DFT results

BiGaSeTe2 (space group R3m) | PBE+D3(BJ) (remark: without LO-TO splitting) | top optical phonon 173 cm-1
tetragonal ordered In0.5Al0.5P (space group P-4m2), under biaxial strain of +1.6% in the (001) plane, other dimensions fixed | PET-MAD-S 1.6 (machine-learned potential) (remark: without LO-TO splitting) | top optical phonon 387 cm-1
KLaHf2S6 (space group P4/mmm) | revPBE (remark: without LO-TO splitting) | top optical phonon 424 cm-1
monoclinic ordered Hf0.5Ti0.5O2 (space group P21/c), uniaxially strained by +2% along [100], zero transverse strain | GGA-PBEsol (remark: without LO-TO splitting) | top optical phonon 771 cm-1
tetragonal SiO2 (space group I41/amd) | GGA-PBEsol (remark: without LO-TO splitting) | top optical phonon 923 cm-1; vs experimental value: SiO2 (rutile (stishovite), P42/mnm): highest zone-centre phonon 967 cm⁻¹ (Raman scattering)
hexagonal ordered W0.5Mo0.5Se2 (space group P-6m2), under biaxial strain of +2.4% in the (0001) plane, other dimensions fixed | PBE+D3(BJ) (remark: without LO-TO splitting) | top optical phonon 341 cm-1
PdTe2, 2D form, +2% equibiaxial in-plane strain | optB88-vdW (remark: without LO-TO splitting) | top optical phonon 202 cm-1
cubic Cs2AuInBr6 (space group Fm-3m) | SevenNet-0 (machine-learned potential) (remark: without LO-TO splitting) | top optical phonon 138 cm-1
Ta3Co2NiSi3 (space group P3m1) | PET-OMat-S (machine-learned potential) (remark: without LO-TO splitting) | top optical phonon 349 cm-1
ZB GaAs, (110) plane strained biaxially by -2% | GGA-PBEsol (remark: without LO-TO splitting) | top optical phonon 276 cm-1; vs experimental value: unstrained GaAs (F-43m): highest zone-centre phonon 268.2 cm⁻¹ (far-infrared ellipsometry)
cubic Ba3GeSe4 (space group Pm-3m), in the Ba3GeS4 lattice | MACE-MPA-0 (machine-learned potential) (remark: without LO-TO splitting) | top optical phonon 163 cm-1
rhombohedral ordered Sn0.125Ge0.125Si0.75 (space group R3m) | r²SCAN (remark: without LO-TO splitting) | top optical phonon 482 cm-1